AsCd2P3 in C2, No. 5, neutral copper interstitial defect, 24-site supercell by DFT-PBEsol -> theoretical largest energy gap near the Fermi level 0.309 eV, theoretical HOMO-LUMO gap 0.000 eV
Ga3Al3P2N4 in Cm, C substituting for P (next to 3 Al and 1 Ga), 1 in 6 by DFT-PBE -> net magnetic moment of the simulation cell (spin only) 0.943 μB, highest spin moment of any atom 0.134 μB
dhcp Al in P63/mmc, neutral Al vacancy (site 1 of 2), 48-atom cell by DFT (LDA) (remark: doubtful) -> electronic density of states near the Fermi level (within about 0.4 eV) 0.431 states/eV per atom
AgBr4Sc in P2/m, No. 10, two-dimensional (2D) nanosheet, 1 ML by PBE+D3(BJ) -> cleavage energy E_cl 0.22 J/m²
InN3ScY(010) surface in Imm2, No. 44, film thickness 9.5 Å by DFT-HSE06 -> IP 4.41 eV
CGe3Si4 in Pm, No. 6 by DFT-PBE -> unit cell dimension a 6.501 angstrom, lattice constant b 3.767 angstrom, length of lattice vector c 12.36 angstrom
NbRu2Si2Sr in P4mm, No. 99, tungsten-for-niobium substitution, substituted fraction x = 1/4 by DFT-PBE -> substitutional energy 1.59 eV
C54 Si2Ti by DFT-PBEsol -> V/N 13.8 Å3/atom [measured: volume 14.14 Å³/atom (diffraction)]
HfPtS2Se2 in Pm, No. 6, two-dimensional (2D) nanosheet, 2L by optB88-vdW (remark: doubtful: the gap is so narrow that the bands may be inverted) -> conduction-band effective mass 0.48 m_e
GaNi6Si in P4/mmm, No. 123, copper-for-nickel substitution (next to 4 Ga and 8 Ni), substituted fraction x = 1/24 by DFT-PBEsol -> substitutional energy 0.15 eV
BGaN2(11-20) surface in P3m1, No. 156, film thickness 8.6 Å by DFT-r2SCAN -> average nearest-neighbor distance ⟨d_NN⟩ 1.604 angstrom, slab thickness d between the centres of the outermost atoms 7.524 angstrom, minimum interatomic distance 1.437 angstrom
As3IZn2(001) surface in C2/c, No. 15, film thickness 15.4 Å by PET-MAD-S 1.6 (machine-learned potential) -> surface energy γ 0.80 J/m²
Ge5P8Si in Pm, No. 6 by PET-OMAD-S (machine-learned potential) -> V/N 22.5 Å3/atom
GeSi in Pmma, No. 51, arsenic-for-germanium substitution (next to 2 Ge and 2 Si), substituted fraction x = 1/16 by DFT-PBE -> substitutional energy 0.45 eV
Sn2SiGeO8 in Immm by rigid-ion Morse (force field) -> VRH shear modulus G 117.8 GPa, E_Hill 304.3 GPa, max. Γ phonon freq. (computed cell) 961.0 cm-1, Poisson's ratio (Voigt–Reuss–Hill average) 0.292, speed of sound (longitudinal, polycrystalline) 8.038 km s⁻¹, transverse sound velocity v_t of the polycrystalline aggregate 4.355 km s⁻¹
FeSn2 in I4/mcm, (101) surface, 10.2 Å film by DFT-PBEsol (remark: not the ground state) -> WF 4.23 eV
AlInS3 in Cm, No. 8, two-dimensional (2D) nanosheet, 3L by PBE+D3(BJ) -> average nearest-neighbor distance ⟨d_NN⟩ 2.395 angstrom, z_max − z_min of the atomic positions 23.76 angstrom, mean interlayer distance 8.926 angstrom
Sb4SSe3Te2 in Cm, sheet, 1 layer by r2SCAN+D3(BJ) (remark: doubtful) -> conduction-band effective mass 0.15 m_e
MoOS in P4/nmm, sheet, 2 layers by PBE+D3(BJ) -> cleavage energy E_cl 0.59 J/m²
EuCd2As2 in P-3m1, (0001) surface, 21.3 Å film by DFT-PBEsol -> highest spin moment of any atom 6.768 μB
Bi2O2Se(101) surface in I4/mmm, No. 139, film thickness 3.7 Å by DFT-PBEsol -> IP 5.12 eV [measured: Bi2O2Se (I4/mmm): ionisation energy 5.1 eV (n-type, valence band level)]
CsCl-type CsH in Pm-3m, (110) surface, 21.8 Å film by DFT-r2SCAN -> EA 0.38 eV
GeLi8O8Si in Amm2, No. 38 by LAK -> heat of formation -2.39 eV per atom
HfNZr in Pmn21, No. 31 by DFT-r2SCAN (remark: doubtful: it includes the strain energy of another functional's geometry) -> heat of formation -1.37 eV per atom